Simulation summary

## Fe3Co4Mn3 in P3m1
r2SCAN results
volume: 12 Å³ per atom

## Hg3GeO4 in P1, +1.5% biaxial strain in the (100) plane
rev-vdW-DF2 results
volume: 18 Å³ per atom

## Ti2TaNbCu2Al10 in I4/mmm
HISS results
volume: 15 Å³ per atom

## tetragonal LaVO4 in I41/amd
HSE06 results
volume: 15 Å³ per atom
measured: LaVO4 (P21/c): volume = 13.91 Å³/atom (diffraction)

## CoNiP in P4/nmm
PBEsol results
volume: 11 Å³ per atom

## TlGaSeTe in P-6m2, -1.5% biaxial strain in the (0001) plane
rev-vdW-DF2 results
volume: 30 Å³ per atom

## Mg4LaAl3 in P4/mmm, -2% biaxial strain in the (100) plane
HSE06 results
volume: 24 Å³ per atom

## Ti$_{2}$TaCo in I4/mmm
PBEsol results
volume: 15 Å³ per atom

## ZnHg$_{2}$S$_{2}$Se in Cmc2$_{1}$
Stillinger-Weber (force field) results
volume: 24 Å³ per atom

## ordered AlSb$_{0.8}$As$_{0.2}$ in R$\bar{3}$m
LDA results
volume: 22 Å³ per atom

## PtPd$_{2}$NiGe$_{4}$ in Pm, +3% [001] uniaxial strain
r2SCAN results
volume: 16 Å³ per atom

## SrRu$_{2}$Ga$_{5}$ in Immm
HSE12s results
volume: 19 Å³ per atom

## ordered Si$_{0.5}$Ge$_{0.25}$Sn$_{0.25}$ in Pmm2, biaxially strained by +4.5% in the (001) plane
GFN1-xTB (tight binding) results
volume: 25 Å³ per atom

## VCl$_{3}$ in C2/c, at 2 GPa
rev-vdW-DF2 results
volume: 22 Å³ per atom
measured: VCl3 (R-3) at ambient pressure: volume = 22.62 Å³/atom (diffraction)

## MnAl2Ga in P63/mmc, spins parallel
LDA results
remark: doubtful
volume: 14 Å³ per atom

## Ti$_{2}$NbCo$_{3}$ in Amm2, at 10 GPa
PBEsol results
volume: 13 Å³ per atom